DFT results

r²SCAN run on N4 Ni1 W1 Zr1 [Pnma] finished: volume per atom = 11.9 Å³/atom
r²SCAN+U run on Ni1 O5 Pd2 [P2_1/c] finished: volume per atom = 10.4 Å³/atom
r²SCAN+rVV10 run on Co1 Cu1 Ni1 S4 Sn1 [P1] finished: volume per atom = 18.8 Å³/atom
r²SCAN run on Al4 Ge5 Pt1 [P-3m1] finished: volume per atom = 20.6 Å³/atom
r²SCAN run on N4 Si1 Ti2 [R-3] finished: volume per atom = 12.6 Å³/atom
r²SCAN run on Ca3 Mo1 O5 [Cc] finished: volume per atom = 13.1 Å³/atom
HSE run on Ca4 O7 V3 [R-3] finished: volume per atom = 11.9 Å³/atom
r²SCAN+rVV10 run on Al2 N4 Sn3 [Pm] finished: volume per atom = 15.2 Å³/atom
r²SCAN+rVV10 run on Al2 S5 Zr1 [P-3m1] finished: volume per atom = 22.0 Å³/atom
r²SCAN+rVV10 run on CsCl-type MnRh finished: volume per atom = 13.7 Å³/atom [lab value: volume 14.20 Å³/atom (diffraction)]
r²SCAN+rVV10 run on HgGeTe2 [R-3m] finished: volume per atom = 26.7 Å³/atom
r²SCAN run on Ni3 Pb1 S2 Tl1 [R-3m] finished: volume per atom = 17.5 Å³/atom
r²SCAN run on LiScAuAl [F-43m] finished: volume per atom = 16.4 Å³/atom
r²SCAN run on Bi1 O5 Sr3 [P2_1/c] finished: volume per atom = 17.2 Å³/atom
r²SCAN run on In1 N4 Nb1 W1 [Cc] finished: volume per atom = 12.5 Å³/atom
r²SCAN run on Al4 Ge3 [Fd-3m] finished: volume per atom = 21.6 Å³/atom